DFT results

We ran r²SCAN+rVV10 on Te substituting for Sb (next to 1 Al and 3 In) in InAlAsSb [R3m] (1 in 8) (remark: doubtful) and found that its ΔE_sub is 0.12 eV.
We ran DFT-HSE06 on the point defect Ti_W⁰ in K₂TiWN₄ [I4̄] (40-atom cell) and found that its calculated widest band gap in the vicinity of the Fermi level is 2.528 eV, its calculated energy gap between occupied and unoccupied states is 0.000 eV, its net spin magnetic moment per cell is 2 μB and its largest local spin magnetic moment μ_spin is 0.324 μB.
When Co₄NiAl₅ [P4/mmm] is calculated with SevenNet-0 (machine-learned potential), the average volume per atom is 11.7 Å³ per atom.
When the (010) surface of MgY3Ir3Zn2 [Amm2] (18.3 Å film) is calculated with PET-MAD-S 1.6 (machine-learned potential), the surface energy per unit area is 1.55 J m-2.
We ran DFT (LDA) on Ta₄Nb [I4/m] and found that its density of states within about 0.2 eV of the Fermi energy is 1.402 states/eV per atom.
We ran DFT-PBEsol on Ba₃La₄O₉ [R3] and found that its calculated E_gap is 2.91 eV.
When CsKSe [P4/nmm] is calculated with DFT-PBEsol, the bulk modulus B_0 is 16 GPa.
When a neutral Si-on-Sn antisite (site 3 of 5) in Si7Ge2Sn5 [P1] (42-atom cell, from the pure elements) is calculated with vdW-DF-C09 (remark: doubtful: it includes the strain energy of another functional's geometry), the formation energy E_f is -0.10 eV.
We ran DFT-r2SCAN on a neutral Al interstitial in SrAl2P2 [P63/mmc] (40-atom cell) and found that its maximum host-atom displacement is 0.088 Å.
When Pd₄CoNi₃Ge₄ [I4̄2m] is calculated with MS-PBEl (remark: doubtful: it includes the strain energy of another functional's geometry), the ΔH_mix relative to PdNiGe (P4/nmm) and PdCoGe (P4/nmm) is -11.51 meV per atom.
We ran DFT-r2SCAN on La4Zr3TiSi4 [I-42m] and found that its density is 5.578 g/cm3, its nearest-neighbor distance averaged over all atoms is 2.910 Å, its a-axis lattice constant is 6.062 Å, its c is 16.03 Å, its average nearest-neighbor distance around Zr (CN = 8) is 2.925 Å and its average nearest-neighbor distance around Ti (CN = 8) is 2.897 Å.
We ran HSE06+D3(BJ) on As2SO [P-1] (remark: doubtful) and found that its calculated E_gap is 0.49 eV.
Measurements on CaF2 (Pnma) find a = 6.018, b = 3.614, c = 7.023 Å (single crystal, single-crystal X-ray diffraction, on the paper's own axes). We ran DFT-PBEsol on CaF2 [Pnma] and found that its a-axis lattice constant is 5.904 Å, its cell length b is 3.564 Å and its c is 6.952 Å.
When Mg₂InVO₆ [R3] is calculated with DFT-HSE06, the calculated widest band gap in the vicinity of the Fermi level is 3.271 eV and the calculated energy gap between occupied and unoccupied states is 3.271 eV.
We ran PET-OMat-S (machine-learned potential) on In₂Ga₆AsPBi₆ [Imm2] and found that its bulk modulus B_0 is 37 GPa.
When bulk BaPb3 (R-3m) is measured, the band gap is 0 eV (a metal, no gap). When BaPb₃(0001) surface [R3̄m] (5.7 Å film) is calculated with DFT (LDA), the calculated E_gap is 0.00 eV.
When the point defect P_C (next to 6 W) in Hf₂W₂C₃Si [P6₃/mmc] (16.7% P) is calculated with DFT-r2SCAN, the density of states within about 0.4 eV of the Fermi energy is 0.362 states/eV per atom.
We ran DFT-PBEsol on Na₂MnH₆ [Fm3̄m] and found that its highest Γ-point phonon frequency of the simulation cell is 1736 1/cm, its largest local spin magnetic moment μ_spin is 3.016 μB, its Poisson's ratio ν_H in the Hill approximation is 0.235, its longitudinal wave speed c_L in a polycrystal is 4.710 km s⁻¹, its polycrystalline shear wave velocity is 2.773 km s⁻¹ and its Debye temperature from elastic wave velocities is 415.8 K.
When Zr₄V₈W₄CN₇ [Fmm2] is calculated with r²SCAN+SOC (remark: doubtful: it includes the strain energy of another functional's geometry), the ΔE_f is -0.79 eV per atom.
We ran r²SCAN+SOC on a neutral In vacancy in CuIn [I4/m] (24-atom cell, In-rich) (remark: doubtful: it includes the strain energy of another functional's geometry) and found that its formation energy E_f is 1.27 eV.
When Co₂PdNi₂(101̄1) surface [R3̄m] (6.6 Å film) is calculated with DFT-PBEsol, the work function φ is 4.82 eV.
When Ti₂Pd₃(010) surface [Cmcm] (9.4 Å film) is calculated with DFT-HSE06 (remark: doubtful: it includes the strain energy of another functional's geometry), the surface energy per unit area is 1.74 J m-2.
When BaMoFeP₂ [I4̄m2] is calculated with SevenNet-l3i5 (machine-learned potential), the lowest ω_opt(Γ) (< 0 if imaginary) is 72.17 1/cm.
When the point defect Li_Sn in perovskite BaSnO₃ (1 in 8) is calculated with GAM (remark: doubtful: it includes the strain energy of another functional's geometry), the ΔE_sub is 4.33 eV.